* NaPtO6I (P312): GW (G₀W₀@PBEsol) theoretical smallest direct gap 3.998 eV
* MgHg6Te7 (R3m), +1.6% strain along [0001], no Poisson relaxation: HISS theoretical smallest direct gap 0.435 eV, energy relative to the unstrained cell 2.012 meV/atom, uniaxial stress, positive in tension 1.163 GPa
* Ga2AlSb3 (P31m): r2SCAN+D3(BJ) theoretical smallest direct gap 0.464 eV
* chalcopyrite silver gallium telluride, -0.75% uniaxial deformation along [110]: DFT-HSE06 theoretical smallest direct gap 1.204 eV, energy relative to the unstrained cell 0.275 meV/atom, uniaxial stress, positive in tension -0.381 GPa; vs experiment: unstrained AgGaTe2 (I-42d): band gap = 1.36 eV